Simulation summary

In the lab, LiSrSb (Pnma) shows a volume of 27.29 Å³/atom (diffraction). Calculations on LiSrSb (P4/nmm) with r²SCAN yield an average volume per atom of 27.9 Å3/atom.
Calculations on CaCuPtSi$_2$ (I$\bar{4}$m2) ((001) in-plane biaxial strain of +2.4%, no out-of-plane cell relaxation) with r²SCAN (remark: without LO-TO splitting) yield a top zone-centre optical mode of 359 1/cm.
Calculations on ordered In$_{0.75}$Al$_{0.25}$P$_{0.25}$As$_{0.75}$ (Cm) with r²SCAN yield a calculated energy band gap of 0.77 eV.
Calculations on K$_4$PdPtS$_4$ (Cm) with PBEsol yield an average volume per atom of 24.3 Å3/atom.
Calculations on Ag$_3$Al$_5$ (P$\bar{6}$m2) with PET-OMat-S (machine-learned potential) yield a G$_{VRH}$ of 19.77 GPa, a Young's modulus (Voigt–Reuss–Hill average) of 54.93 GPa, a stiffness matrix element C11 of 119.8 GPa, a stiffness matrix element C12 of 57.08 GPa, a stiffness matrix element C13 of 62.62 GPa and a stiffness matrix element C33 of 143.7 GPa.
With HSE06, we obtain for Sc$_2$PbSnO$_6$ (R3) (remark: without LO-TO splitting) a top zone-centre optical mode of 671 1/cm.
With HSE06, we obtain for YTi$_2$InC (P4/mmm) (with the lattice vectors of ScTi$_2$InC) a calculated energy band gap of 0.00 eV.
Calculations on V$_5$W$_4$ (P$\bar{3}$m1) with r2SCAN+SOC yield an average volume per atom of 14.3 Å3/atom.
With HSE06, we obtain for ordered Zn$_{0.5}$Hg$_{0.5}$TiO$_3$ (R3) a theoretical density of 6.782 g/cm^3, a mean nearest-neighbor separation of 1.929 angstrom, a length of lattice vector a of 5.190 angstrom, a c of 14.41 angstrom, an average distance from Zn to its 6 nearest neighbors of 2.168 angstrom and an average distance from Hg to its 6 nearest neighbors of 2.379 angstrom.
With SCAN, we obtain for K$_2$PtS$_2$ (Cmc2$_1$) (at 4 GPa) a calculated energy band gap of 1.66 eV.
With HSE06, we obtain for TiCu$_2$ (P6/mmm) a lowest ω$_{opt}$(Γ) (< 0 if imaginary) of 71.74 1/cm.
Calculations on ordered Sc$_{0.5}$Ga$_{0.5}$N (Cmmm) with PBEsol yield a Debye temperature (elastic) of 730.9 K.
Calculations on Pb2Mg2S3Se (Pmm2) with r²SCAN yield a calculated smallest valence-to-conduction band gap at the same k-point of 1.087 eV.
Calculations on KYIn2I5Cl (P1) with PBEsol yield an E$_f$ of -1.27 eV per atom.
With r²SCAN, we obtain for MnFe$_2$Ru (I4/mmm) a Debye temperature (elastic) of 584.4 K.
Experimentally, CuGaSe2 (I-42d) has a highest zone-centre phonon of 273 cm⁻¹ (chalcopyrite, single crystal, E mode, Raman). With LDA, we obtain for chalcopyrite CuGaSe2 (I-42d) (remark: without LO-TO splitting) a top zone-centre optical mode of 252 1/cm.
With PET-OMat-S (machine-learned potential), we obtain for CaAg$_2$SiSTe$_3$ (Cm) an E$_f$ of -0.52 eV per atom.
With LDA, we obtain for CdPt (P4/mmm) a DOS within ~0.4 eV of E$_F$ of 0.257 states/eV per atom and a highest Γ-point phonon frequency of the simulation cell of 190.7 1/cm.
Calculations on Mn4Pt4BiSb3 (P-43m) with PBEsol yield a bulk modulus B of 121 GPa.
With PET-OMat-S (machine-learned potential), we obtain for c-Zr3N4 (I-43d) (remark: without LO-TO splitting) a top zone-centre optical mode of 634 1/cm.
With PET-OMAD-S (machine-learned potential), we obtain for Ta$_2$Nb$_3$VC$_3$ (P3m1) a stiffness matrix element C44 of 52.17 GPa, a Poisson's ratio (Hill) of 0.331, an isotropic aggregate V$_P$ of 5.536 km s⁻¹, a transverse wave speed c$_T$ in a polycrystalline solid of 2.784 km s⁻¹ and a Debye temperature (elastic) of 393.0 K.
With PBEsol, we obtain for Ag2In (Cmcm) (+1.5% biaxial strain in the (001) plane) an average volume per atom of 18.6 Å3/atom.
Calculations on ordered CdS$_{0.25}$Se$_{0.25}$Te$_{0.5}$ (Cm) with SevenNet-0 (machine-learned potential) yield an average volume per atom of 32.1 Å3/atom.
Calculations on lithium aluminum disulfide (P$\bar{3}$m1) with DD-r2SCANH yield a calculated smallest valence-to-conduction band gap at the same k-point of 4.969 eV.